Computed values

1. Ga2 In1 N3 (space group P3m1, trigonal): PBEsol lattice constant a 3.293 Å, lattice constant c 16.23 Å, density 6.458 g/cm³, mean distance to the nearest neighbour 1.982 Å, shortest distance from N to its first shell of neighbours 1.922 Å, longest distance from N to its first shell of neighbours 2.173 Å
2. Ge3 Si2 Sn3 (space group Pmm2, orthorhombic), -1% uniaxial strain along [010]: PBEsol longest distance from Si to its first shell of neighbours 2.589 Å, mean transverse strain 0.234 %
3. hafnium titanate (space group P4̄2₁m, tetragonal), -1.6% biaxial strain in the (110) plane: PET-OMat-S+D3(BJ) (machine-learned potential) volume 11.2 Å³/atom
4. Al2 Ga1 In1 N4 (space group Pm, monoclinic), +2.25% biaxial strain in the (010) plane: PBE mean electron mass 0.18 m_e
5. Mg3 S1 Se1 Te1 (space group Imm2, orthorhombic): PBE density 3.101 g/cm³, mean distance to the nearest neighbour 2.585 Å, lattice constant a 4.307 Å, lattice constant b 4.310 Å, lattice constant c 17.98 Å, mean distance from the Mg site to its 4 nearest neighbours 2.628 Å
6. niobium phosphide (space group I4₁md, tetragonal), -3% uniaxial strain along [110], other dimensions held: WC (remark: without LO-TO splitting) top optical phonon 413 cm-1; vs measured: unstrained NbP (I41md): highest zone-centre phonon 391 cm⁻¹ (single crystal, Raman at room temperature)
7. C2 Si1 Ta1 (space group P3m1, trigonal): PBE density of states within about 0.2 eV of the Fermi level 0.493 states/eV per atom, mean Fermi velocity 3.259 10⁵ m/s
8. CsCl-type CsH (space group Pm-3m), +1.5% shear strain between [110] and [001]: PBE hole mass (harmonic mean over directions) 0.484 m_e, energy relative to the unstrained cell 0.068 meV/atom, shear stress 0.056 GPa